{"compound": "Hf2Cu2AlSiAs2", "space_group": "P-4m2, tetragonal", "method": "DFT-PBEsol", "cell volume per atom [Å^3/atom]": 16}
{"compound": "Sc3AuGa3Ge2", "space_group": "P-62m, hexagonal", "method": "HSE12s", "cell volume per atom [Å^3/atom]": 18}
{"compound": "diiron silicide", "space_group": "P-3m1, trigonal", "method": "DFT (LDA)", "cell volume per atom [Å^3/atom]": 10}
{"compound": "Gd2CoAl4Pb2", "space_group": "I4/mmm, tetragonal", "method": "DFT-PBEsol", "cell volume per atom [Å^3/atom]": 21}
{"compound": "wurtzite InAs", "space_group": "P63mc", "method": "DFT (LDA)", "cell volume per atom [Å^3/atom]": 27, "expt.": "InAs (F-43m): volume 27.79 Å³/atom (diffraction)"}
{"compound": "HfTe", "space_group": "I4_1md, tetragonal", "method": "BLYP", "cell volume per atom [Å^3/atom]": 25}
{"compound": "AlPSnS", "space_group": "P3m1, trigonal", "method": "PET-OMAD-S+D3(BJ) (machine-learned potential)", "cell volume per atom [Å^3/atom]": 22}
{"compound": "CdZn2HgSe3Te", "space_group": "Cc, monoclinic", "method": "DFT-r2SCAN", "cell volume per atom [Å^3/atom]": 27}
{"compound": "AgZnIn2", "space_group": "R-3m", "system": "+2.4% biaxial strain in the (0001) plane", "method": "DFT-r2SCAN", "cell volume per atom [Å^3/atom]": 21}
{"compound": "Pt7Ni2", "space_group": "P-31m, trigonal", "system": "(11-20)-layered antiferromagnetic order", "method": "DFT-PBEsol", "cell volume per atom [Å^3/atom]": 14}
{"compound": "Fe2Pd9Bi", "space_group": "I4/mmm", "system": "I4/mmm order with 67% unlike pairs", "method": "DFT-PBEsol", "remark": "not the ground state", "cell volume per atom [Å^3/atom]": 15}
{"compound": "LaFeSi3", "space_group": "I4mm, tetragonal", "method": "MACE-MPA-0 (machine-learned potential)", "cell volume per atom [Å^3/atom]": 17}
{"compound": "Ge2Si3", "space_group": "Imma, orthorhombic", "system": "biaxially strained by -1% in the (010) plane", "method": "Tersoff (force field)", "cell volume per atom [Å^3/atom]": 21}
{"compound": "In3NSb2", "space_group": "Cm", "method": "DFT-PBEsol", "cell volume per atom [Å^3/atom]": 23}
{"compound": "ruthenium tetroxide", "space_group": "C2/c, monoclinic", "system": "pressurized to 1.5 GPa", "method": "HSE06+D3", "cell volume per atom [Å^3/atom]": 15}
{"compound": "C3Se8", "space_group": "P-1", "method": "MACE-MPA-0+D3(BJ) (machine-learned potential)", "remark": "doubtful: it relaxed to a cell whose proportions differ from the given one's by over 8%", "cell volume per atom [Å^3/atom]": 24}
{"compound": "TiRu8", "space_group": "I4/mmm", "method": "DFT-PBEsol", "cell volume per atom [Å^3/atom]": 14}
{"compound": "RuAl2", "space_group": "I4/mmm", "system": "-0.5% uniaxial strain along [001]", "method": "DFT-r2SCAN", "cell volume per atom [Å^3/atom]": 14}
{"compound": "Mo5Fe3Ni2", "space_group": "Cm, monoclinic", "system": "pressurized to 10 GPa", "method": "DFT-HSE06", "cell volume per atom [Å^3/atom]": 13}
{"compound": "LaSiO", "space_group": "R-3m, rhombohedral", "method": "DFT-r2SCAN", "cell volume per atom [Å^3/atom]": 20}
{"compound": "double perovskite La2FeCoO6", "space_group": "R-3, rhombohedral", "system": "-1.5% strain applied along the [0001] axis", "method": "DFT-PBEsol", "cell volume per atom [Å^3/atom]": 11}
{"compound": "Ag2SnSe2Te", "space_group": "Cmc2_1, orthorhombic", "method": "DFT-HSE06", "cell volume per atom [Å^3/atom]": 30}
{"compound": "Tl2TeCl4I2", "space_group": "I4/m, tetragonal", "method": "DFT-HSE06", "cell volume per atom [Å^3/atom]": 35}
{"compound": "Ba2MnP2O8", "space_group": "C2/m, monoclinic", "system": "biaxially strained by +0.8% in the (001) plane", "method": "DFT-HSE06", "cell volume per atom [Å^3/atom]": 17, "expt.": "unstrained Ba2MnP2O8 (P21/c): volume 14.89 Å³/atom (diffraction)"}
{"compound": "ReSTe", "space_group": "F-43m, cubic", "system": "+1.5% strain applied along the [110] axis", "method": "DFT-PBEsol", "cell volume per atom [Å^3/atom]": 21, "expt.": "unstrained ReSTe (F-43m): volume 21.19 Å³/atom (diffraction)"}
{"compound": "chalcopyrite cadmium germanium phosphide", "space_group": "I-42d, tetragonal", "system": "biaxially strained by +1.5% in the (001) plane", "method": "DFT-PBEsol", "cell volume per atom [Å^3/atom]": 22, "expt.": "unstrained CdGeP2 (I-42d): volume 22.15 Å³/atom (diffraction)"}
{"compound": "SbNS2F6", "space_group": "C2/m, monoclinic", "method": "rev-vdW-DF2", "remark": "doubtful: two programs disagree under rev-vdW-DF2", "cell volume per atom [Å^3/atom]": 17}
{"compound": "CsAg3F6", "space_group": "Cmmm, orthorhombic", "method": "DFT (LDA)", "cell volume per atom [Å^3/atom]": 16}
{"compound": "AlGeTaO6", "space_group": "P4_2nm, tetragonal", "system": "+2% strain applied along the [001] axis", "method": "DFT-HSE06", "cell volume per atom [Å^3/atom]": 10}
{"compound": "In5Ga2As2Sb5", "space_group": "R3m", "method": "PET-OMat-S (machine-learned potential)", "cell volume per atom [Å^3/atom]": 33}
{"compound": "C14H16N2S6", "space_group": "P-1", "system": "at 4 GPa", "method": "r2SCAN+D3(BJ)", "cell volume per atom [Å^3/atom]": 9}
{"compound": "C6H4F4Br2P2", "space_group": "P-1, triclinic", "system": "pressurized to 4.5 GPa", "method": "rVV10", "cell volume per atom [Å^3/atom]": 12}